Formula; Space group; Method; Remark; Calculated energy band gap [eV]; observed
Li₅PSe₄Cl₂; Amm2; DFT-HSE06; -; 2.41; -
ScO; Pmmn; DFT-r2SCAN; -; 0.00; -
Ag₂HgSnTe₄; I4̄; DFT-HSE06; -; 0.50; -
Zr₃TaC₂N₂; R3̄m; DFT-r2SCAN; -; 0.00; -
AcN; P6₃mc; DFT-HSE06; -; 0.85; -
FeSi-type RuGe; -; r2SCANh; -; 0.60; band gap 0.15 eV (B20 cubic, ceramic, electrical resistivity)
Ti₄GaSn; P6̄m2; r2SCAN+rVV10; -; 0.00; -
Mg₂GeSiN₄; Pmn2₁; DFT-HSE06; -; 3.96; -
Tl₆WO₁₂; R3̄; DFT-HSE06; -; 1.41; -
Ba2N; R-3m; vdW-DF-cx; -; 0.00; band gap 0 eV (metallic, no gap)
Bi₄Te₅S; Cm; DFT-HSE06; without spin-orbit coupling; 0.85; -
Y₂ZrO₅; Pnma; DFT-HSE06; -; 4.70; -